Simulation summary

PBEsol gives CsICl2 (11-20) (space group R-3m) (thickness t = 6.0 Å) an EA of 3.7 eV.
HSE06@PBE predicts that monoclinic HfO2 (001) (space group P2_1/c) (thickness t = 7.9 Å) has an EA of 2.3 eV. Experiment gives HfO2 (phase not stated) an electron affinity of 2.5 eV.
HSE06@PBE predicts that a freestanding sheet of 2H-WS2 (2L) has an EA of 3.6 eV. Measurements on WS2 (R3m) find an electron affinity of 3.62 eV (film, 1 layer, inverse photoemission with UPS).
r2SCAN+rVV10 gives KAlF4 (100) (space group I-4m2) (thickness t = 14.6 Å) an EA of 2.1 eV.
PBE+D3(BJ) gives a sheet of W2S3Se (space group Cm) (2 layers) (remark: doubtful) an EA of 3.5 eV.
PBEsol gives a phosphorus substitutional (PC) in a sheet of C (with 3.12% phosphorus) an EA of 4.3 eV.
PBE predicts that LaYO3 (010) (space group C2/m) (thickness t = 7.6 Å) has an EA of 1.3 eV.
r2SCAN+D3(BJ) predicts that In2AlP2As (11-20) (space group P3m1) (thickness t = 8.3 Å) has an EA of 3.9 eV.
PBEsol gives InGaSb2 (100) (space group Pmn2_1) (thickness t = 6.7 Å) an EA of 4.5 eV.
rev-vdW-DF2 gives a sheet of SnGeBi4Te8 (space group Cm) (1 layer) (remark: doubtful) an EA of 5.1 eV.
PBE+D3(BJ) predicts that rock-salt LiF (001) (thickness t = 22.0 Å) has an EA of 0.8 eV. In experiments on LiF (Fm-3m), the electron affinity is 1 eV (nanostructure, 15 nm nanocrystalline film on Si(001), not epitaxial, (e).
HSE06@PBE gives tetragonal LiBO2 (110) (thickness t = 8.9 Å) an EA of 0.8 eV.
HSE03 predicts that a freestanding sheet of Zr4N4Cl3Br (remark: doubtful) has an EA of 4.4 eV.
optB86b-vdW gives a freestanding sheet of α-SnO (space group P4/nmm) (2L) an EA of 3.6 eV. When SnO (P4/nmm) is measured, the electron affinity is 3.8 eV (printed film about 4 nm thick, UPS).
PBE predicts that a film, in (101) orientation, of ZrO2 (ca. 15 Å thick, outermost oxygen exchanged for selenium) has an EA of 4.6 eV.
LDA predicts that a sheet of 1T-HfS2 (space group P-3m1) (4 layers) has an EA of 5.4 eV.
PBE+D3(BJ) predicts that a sheet of GaS (space group P-6m2) (2 layers) has an EA of 3.9 eV.
HSE06 gives thortveitite-type Mg2As2O7 (110) (thickness t = 15.5 Å) an EA of 4.0 eV.
PBEsol gives a film, in (001) orientation, of SnO2 (ca. 8 Å thick, outermost tin exchanged for silicon) an EA of 7.1 eV.
HSE06@PBE predicts that rock-salt MgSe (110) (space group Fm-3m) (thickness t = 5.8 Å) has an EA of 4.2 eV.
HSE06 predicts that a freestanding sheet of BiSbSe3 (space group R3m) (3L) (remark: doubtful) has an EA of 5.1 eV.
HSE06@PBE predicts that the (110) surface of MgGeP2 (space group I-42d) (8.2 Å film) has an EA of 4.1 eV.
PBE gives the (110) surface of Ba2YNbO6 (space group Fm-3m) (6.0 Å film) an EA of 2.7 eV.
PBE predicts that the (11-20) surface of In2PSb (space group R3m) (6.6 Å film) has an EA of 4.5 eV.